Calculated properties

formula  symmetry  method  result  measured
SnSrP  P4/nmm, No. 129  optB88-vdW  computed band gap 0.00 eV  band gap = 0 eV (a metal, no gap)
Ga2Al4Ca3  P-62m, No. 189  MACE-MPA-0 (machine-learned potential)  lowest optical phonon at the zone centre (negative if imaginary) 113.2 cm⁻¹  -